We ran r²SCAN on SrPdO3 (strontium palladium oxide) [C2/c] and found that its calculated bandgap energy is 0.8 eV.

We ran r2SCAN+rVV10 on Ge1 Se4 Sn3 [P21] (no spin) and found that its calculated bandgap energy is 0.9 eV.

When Ca6 Ga18 In1 La5 O6 S36 [P1] is calculated with HSE, the calculated bandgap energy is 2.5 eV.

When Mg10Sb2Te7 [Imm2] is calculated with HSE, the calculated bandgap energy is 2.5 eV.

We ran HSE06+D3 on Bi4 Ge1 S7 [P-3m1] and found that its calculated bandgap energy is 1.1 eV.

When zircon-type ThGeO4 is calculated with HSE, the calculated bandgap energy is 5.8 eV.

When C1 La3 Sb1 [P63/mmc] is calculated with r²SCAN, the calculated bandgap energy is 0.0 eV.

When Ba2 O10 Pb1 S1 Si2 [Pnma] is calculated with an optimally tuned hybrid with spin-orbit coupling, the calculated bandgap energy is 6.3 eV.

We ran HSE on chalcopyrite ZnSiAs2 and found that its calculated bandgap energy is 1.8 eV. Measurements on ZnSiAs2 (I-42d) find a band gap of 1.75 eV.

When In4SnSe4 [I-4] is calculated with HSE06 with spin-orbit coupling, the calculated bandgap energy is 1.2 eV. When In4SnSe4 (Pa-3) is measured, the band gap is 1.6 eV (powder, diffuse reflectance UV-visible spectroscopy).

We ran HSE on GaAlN2 [I-42d] and found that its calculated bandgap energy is 4.2 eV.

When Be3 S2 Se1 [Pmc21] is calculated with HSE, the calculated bandgap energy is 3.8 eV.